| crystal | symmetry | measured | functional | result |
|---|---|---|---|---|
| KRbAsOF5 | Imm2 | - | r²SCAN | static dielectric constant 5.3 |
| monoclinic Pb3Sn3C4Ge2 | Cm | - | rev-vdW-DF2 | density of states within about 0.4 eV of the Fermi level 0.151 states/eV per atom |
| hexagonal Al3PtHf3Si2 | P-62m | - | r²SCAN | density 9.616 g/cm³; mean distance to the nearest neighbour 2.622 Å; lattice constant a 6.707 Å; lattice constant c 3.846 Å; mean distance from the Pt site to its 9 nearest neighbours 2.619 Å |
| tetragonal NbKRb2O4 | I-42m | - | sX-LDA | volume 21.9 Å³/atom |
| orthorhombic PbZr4Ge | Imma | - | r²SCAN | volume 22.0 Å³/atom |
| orthorhombic vanadium monocarbide | Cmcm | VC (Fm-3m): volume = 9.14 Å³/atom (diffraction) | PBEsol | volume 8.2 Å³/atom |
| tetragonal In2Pt2AgCd | P-4m2 | - | HSE06 | lowest optical phonon at the zone centre (negative if imaginary) 61.77 cm⁻¹ |
| MnNbVO6 | P1 | - | SevenNet-l3i5 (machine-learned potential) | bulk modulus 31 GPa |